{"formula": "FrRhF6", "sg": "R-3", "xc": "r²SCAN", "theoretical band gap [eV]": 0.24}
{"formula": "tetragonal Ga6P5As", "sg": "P-4m2", "xc": "PET-OMAD-S (machine-learned potential)", "volume [Å³/atom]": 20.5}
{"formula": "tetragonal Pt2AuCu", "sg": "P4/mmm", "case": "with the lattice vectors of Ni2AuCu", "xc": "HSE", "theoretical band gap [eV]": 0.00}
{"formula": "Sr6ZrO8", "sg": "Fm-3m", "xc": "r²SCAN", "energy of formation [eV/atom]": -3.17}
{"formula": "Ca2SnO4", "sg": "Pbam", "case": "at 3 GPa", "xc": "RS-DDH", "theoretical band gap [eV]": 5.51, "observed": "Ca2SnO4 (Pbam) at ambient pressure: band gap 5.05 eV"}
{"formula": "Cs3RbS2", "sg": "P-4m2", "xc": "PBEsol+D3(BJ)", "hole mass (harmonic mean over directions) [m_e]": 1.767}
{"formula": "monoclinic In3GaP3As", "sg": "Cm", "case": "ε_biax = +1.2% in the (001) plane", "xc": "evGW@r²SCAN", "theoretical band gap [eV]": 1.08}
{"formula": "rutile VO2", "xc": "BEEF-vdW", "volume [Å³/atom]": 10.1, "observed": "volume 9.77 Å³/atom (diffraction)"}